DFT results

Within DFT (r2SCAN), the (130) surface of Ta4GaC2 (Cmcm) (slab: large) is found to have a H adsorption energy (r2SCAN) of -1.21 eV. Within r²SCAN+rVV10, monoclinic Mg₂Ge₂As₃P (C2, no. 5) is found to have a K0 of 64 GPa. Within DFT (r2SCAN), the (11-23) surface of TbCu3Te3 (R-3) is found to have an E_surf of 0.2 J/m2. monoclinic Cs₃FeO₃ (P2₁/c, no. 14) was studied in hybrid DFT (HSE06), where its cell volume per atom equals 24 Å³ per atom. a monoclinic La₃Ni₄Al₇(203̄) slab (C2/m, no. 12) (NSP calculation) was studied in r²SCAN+rVV10, where its E_surf equals 1.4 J/m2. A Ge_S center in 2H β-cuprous thiocyanate was studied in r²SCAN, against HSE06's band edges, where its donor ionization energy equals 2.54 eV, its energy of the defect's acceptor level (E_VBM = 0) equals 1.78 eV and its distance of the deepest charge transition level from the closer band edge equals 1.42 eV. Li (Fm-3m) (no spin) was studied in DFT (r2SCAN), where its cell volume per atom equals 21 Å³ per atom. Experiment gives Li (Fm-3m) a volume of 21.35 Å³/atom (diffraction). Within DFT (r2SCAN), orthorhombic La₂SnAs (Cmcm, no. 63) is found to have a surface energy of the most stable facet and termination of 0.64 J/m2 and a WF of the most easily formed facet in its most stable termination of 3.27 eV. CaLa2Te4 (I-42d) was studied in r²SCAN+rVV10, where its G equals 26 GPa and its E equals 66 GPa. Within DFT (r2SCAN), cubic Nb₆Co₁₆Ge₇ (Fm3̄m, no. 225) is found to have a maximum on-site magnetic moment of 1.38 μ_B, a μ_0M_s of 0.00 T, an absolute value of the spin polarization at EF of 0.00 % and an energy by which FM order is favored over the best competing order of -39 meV per magnetic atom. Within r²SCAN+rVV10, Y5Ir2O12 (C2/m) is found to have an elongation of the equilibrium crystal habit of 1.14, a flatness of the equilibrium crystal shape of 1.18, a Wulff area ratio A_{hkl}/A_total for the dominant form of 41 %, a mean surface energy of the equilibrium morphology of 1.45 J/m2, a 5 nm particle formation energy of -2.765 eV per atom and a sphericity Ψ of the equilibrium particle shape of 0.914. Within DFT (r2SCAN), orthorhombic ThCu₂Al₅ (Immm, no. 71) is found to have a spin polarization of the current (negative for minority spin) of 0.00 %, a minimum plasma frequency over all directions of 4.09 eV, a free-carrier plasma frequency along the direction where it is highest of 4.45 eV, a product of bulk resistivity and electron mean free path of 17.3 10⁻¹⁶ Ω m², a best-axis ρλ product of 16.4 10⁻¹⁶ Ω m² and a ρλ figure of merit along the least favorable axis of 18.9 10⁻¹⁶ Ω m². The (001) surface of ZnGa (Cmcm) was studied in DFT (r2SCAN), where its E_surf equals 0.6 J/m2. tetragonal TmNbSi (P4/nmm, no. 129) was studied in DFT (r2SCAN) (remark: 4f moments left out), where its maximum on-site magnetic moment equals 0.18 μ_B, its μ_0M_s equals 0.12 T and its absolute value of the spin polarization at EF equals 25 %. Within DFT (r2SCAN), orthorhombic lanthanum sulfobromide (Pbca, no. 61) is found to have an ion-clamped dielectric constant (r²SCAN) of 4.88. Within DFT (r2SCAN), the (001) surface of TlAgTe2 (P4/nmm) is found to have an E_surf of 0.2 J/m2. Within r²SCAN+U, Gd2Mo4O15 (P-1) is found to have a K0 of 63 GPa. The (0001) surface of IrGa3 (P63/mmc) was studied in DFT (r2SCAN), where its work function Φ equals 4.5 eV. Within DFT (r2SCAN), Mg3NpN4 (P2/c) is found to have a calculated min. direct gap of 1.59 eV. Within RPBE, a tetragonal LaAl₁₂(100) slab (I4/mmm, no. 139) (remark: on the Al side of (100), next to Al) is found to have a RPBE dissociative adsorption energy of H₂O (adjacent fragments) of -0.91 eV. Within DFT-LDA, an orthorhombic Mg₃Rh₃Ga(110) slab (Cmmm, no. 65) is found to have a work function Φ of 3.8 eV. orthorhombic CaZrO3 (Pnma) was studied in DFT (r2SCAN), where its minimum swap energy ΔE_swap over pairs of unlike atoms equals 1.96 eV. Within DFT (r2SCAN), Zr3In (Pm-3m) is found to have a cell volume per atom of 22 Å³ per atom. In the lab, Zr3In (Pm-3m) shows a volume of 22.18 Å³/atom (diffraction). orthorhombic potassium cuprate(III) (Cmcm, no. 63) was studied in hybrid DFT (HSE06), where its enthalpy of formation equals -1.0 eV per atom. A Hᵢ center in orthorhombic NbRhP (Pnma, no. 62) was studied in DFT (r2SCAN), where its Eb of one added H atom equals -0.89 eV, its partial atomic volume of a single added H atom equals 3.6 Å3 and its change in total magnetic moment of the cell on adding one H atom equals 0.00 μ_B. orthorhombic Co₄GeB (Pnma, no. 62) was studied in DFT (r2SCAN) (remark: the magnetic order is undecided), where its net magnetization equals 0.0 μB/atom. rhombohedral Li₆AuSn (R3̄m, no. 166) was studied in r²SCAN+rVV10, where its cell volume per atom equals 16 Å³ per atom. Within DFT (r2SCAN), the (01-11) surface of SrZn2P2 (P-3m1) is found to have an ionization potential of 3.7 eV. Experiment gives SrZn2P2 (P-3m1) an ionisation energy of 5 eV (powder, photoelectron yield spectroscopy). Within DFT (r2SCAN), cubic Er₄CuS₃ (Pm3̄m, no. 221) is found to have a G of 46 GPa and an E of 119 GPa. rhombohedral Th₂C (R3̄m, no. 166) was studied in vdW-DF3-opt2, where its enthalpy of formation equals -0.2 eV per atom. CrRh6Ga5 (Cmmm) was studied in DFT (r2SCAN), where its square root of the Fermi-surface average of v_F² equals 3.91 10⁵ m/s, its Drude plasma frequency for E ∥ a equals 3.45 eV, its plasma energy along the b direction equals 3.15 eV and its c-axis plasma frequency equals 2.67 eV. Within r²SCAN+rVV10, PaGe3 (Pm-3m) is found to have an elongation of the equilibrium crystal habit of 1, a flatness of the equilibrium crystal shape of 1, a Wulff area ratio A_{hkl}/A_total for the dominant form of 58 %, a mean surface energy of the equilibrium morphology of 1.376 J/m2, a 5 nm particle formation energy of -0.231 eV per atom and a sphericity Ψ of the equilibrium particle shape of 0.94.